Calculated properties

Within DFT-r2SCAN, hexagonal CaNiAl9 (space group P63/mmc, #194) is found to have a volume per atom of 18 Å3/atom. Experimentally, CaNiAl9 (P63/mmc) has a volume of 18.07 Å³/atom (diffraction).
Within DFT-r2SCAN, orthorhombic SrMgSn (space group Pnma, #62) is found to have a volume per atom of 30 Å3/atom. In experiments on it, the volume is 29.35 Å³/atom (diffraction).
The (11-20) surface of ZnInAsTe (space group R3m) was studied in the study of adsorption in HSE06+D4 (starting from r²SCAN+rVV10's structures), where its HSE06+D4 adsorption energy of oxygen equals 1.38 eV, its HSE06+D4 adsorption energy of sulfur equals 0.06 eV and its ΔE_O* − ΔE_S* at the HSE06-D4 level equals 1.314 eV.
Within DFT-r2SCAN, the (100) surface of eta6-Cu5Sn4 (space group C2) is found to have a specific surface energy of 0.8 J/m^2.
trigonal lithium hexafluorohafnate (Li2HfF6) (space group P-31m, #162) was studied in DFT-r2SCAN, where its elongation of the equilibrium crystal shape equals 1.47, its ECS flatness equals 1, its Wulff area fraction of the main facet family equals 52 %, its average surface energy of the equilibrium crystal shape equals 0.42 J/m^2, its formation energy at a particle size of 5 nm equals -3.675 eV/atom and its equilibrium morphology sphericity equals 0.92.
Within DFT-r2SCAN, a neutral O-site vacancy (VO) in monoclinic calcium metaniobate (CaNb2O6) (space group C2/m, #12) (O-rich regime) is found to have an E_form of 5.8 eV.
Within DFT-r2SCAN, the tetragonal Sc2TiN3 (001) surface (space group I4/mmm, #139) is found to have a r2SCAN molecular adsorption energy of H2 of -0.08 eV.
the monoclinic Mg3SeS2 (13-3) surface (space group Cc, #9) was studied in DFT-r2SCAN, where its specific surface energy equals 0.6 J/m^2.
Within r²SCAN+rVV10, the monoclinic ordered GeTe0.5S0.5 (100) surface (space group P21/m, #11) is found to have a VBM depth below vacuum of 4.7 eV.
the tetragonal indium monotelluride (110) surface (space group I4/mcm, #140) was studied in RPBE, where its specific surface energy equals 0.0 J/m^2.
AgCd2AlTe4 (space group I-42m) was studied in r²SCAN+rVV10, where its elongation of the equilibrium crystal shape equals 1, its ECS flatness equals 1, its Wulff area fraction of the main facet family equals 44 %, its average surface energy of the equilibrium crystal shape equals 0.42 J/m^2, its formation energy at a particle size of 5 nm equals -0.348 eV/atom and its equilibrium morphology sphericity equals 0.94.
Within DFT-HSE06, monoclinic La16Mo7TeO48 (space group Cm, #8) is found to have an enthalpy of formation of -2.9 eV/atom.
the monoclinic AgSn2Sb3 (101) surface (space group Cc, #9) was studied in r²SCAN+rVV10, where its specific surface energy equals 0.6 J/m^2.
monoclinic Cu3SnP7 (space group P21/m, #11) was studied in DFT-r2SCAN, where its total magnetic moment per atom equals 0.0 μB/atom.
Within DFT-r2SCAN, a neutral Cd vacancy in Sr2CdAs2 (space group Cmc21) is found to have a change in net spin moment caused by a single vacancy of 0.00 μB.
orthorhombic Rb2SrBr4 (space group Pbam, #55) was studied in DFT-r2SCAN, where its volume per atom equals 40 Å3/atom.
Within DFT-r2SCAN, defect chalcopyrite manganese gallium selenide is found to have a total magnetic moment per atom of 0.0 μB/atom.
MgTeO4 (space group P2/c) was studied in DFT-r2SCAN, where its total magnetic moment per atom equals 0.0 μB/atom.
Within DFT-r2SCAN, trigonal La3HgO2 (space group P-3m1, #164) is found to have a maximum local magnetic moment of 0.13 μB, a spontaneous magnetization of 0.11 T and an absolute spin polarisation at the Fermi level of 15 %.
orthorhombic Mn2Pt5Ge (space group Pbam, #55) was studied in DFT-r2SCAN, where its bulk modulus B equals 205 GPa.
Within RPBE, SrCu2Al3 (space group Cmcm) is found to have a difference in adsorption energy (H minus OH) calculated with the RPBE functional of 1.24 eV.
rhombohedral Mo15Se19 (space group R-3c, #167) was studied in DFT-r2SCAN, where its total magnetic moment per atom equals 0.0 μB/atom.
rhombohedral Zr2Ru5Si3 (space group R-3m, #166) was studied in DFT-r2SCAN, where its volume per atom equals 14 Å3/atom.
Within DFT-r2SCAN, the monoclinic Gd24YGa7O48 (11-1) surface (space group Cm, #8) (remark: may be polar) is found to have a specific surface energy of 1.3 J/m^2.
Within DFT-r2SCAN, cubic MoZn7 (space group Fm-3m, #225) is found to have a ρ of 8.04 g/cm^3, an E_hull (compound itself excluded from the hull) of 23 meV per atom, a cohesion energy of 2.01 eV/atom and an electronic density of states at the Fermi level N(EF) of 0.27 per eV per atom.
triclinic Zr7IrO16 (space group P1, #1) was studied in DFT-r2SCAN, where its volume per atom equals 11 Å3/atom.
Within DFT-HSE06, orthorhombic RbZnScTe3 (space group Cmcm, #63) is found to have a calculated minimum direct band gap of 1.73 eV.
Within DFT-PBEsol, antifluorite magnesium silicide is found to have a total magnetic moment per atom of 0.0 μB/atom.
orthorhombic Fe5Ga (space group Cmmm, #65) was studied in DFT-r2SCAN, where its total magnetic moment per atom equals 2.2 μB/atom.
Within r²SCAN+rVV10, the orthorhombic ordered Mg0.4Cd0.6Se (100) surface (space group Cmc21, #36) is found to have a specific surface energy of 0.5 J/m^2.
Within DFT-r2SCAN, an interstitial Mn atom (Mn_i) in cubic Ti3AlC4 (space group Pm-3m, #221) (remark: sensitive to the k-mesh) is found to have a binding energy (BE) of one additional Mn atom of -1.68 eV.
Within DFT-r2SCAN, BaMg2Sb2 (space group P-3m1) is found to have an enthalpy of formation of -1.0 eV/atom.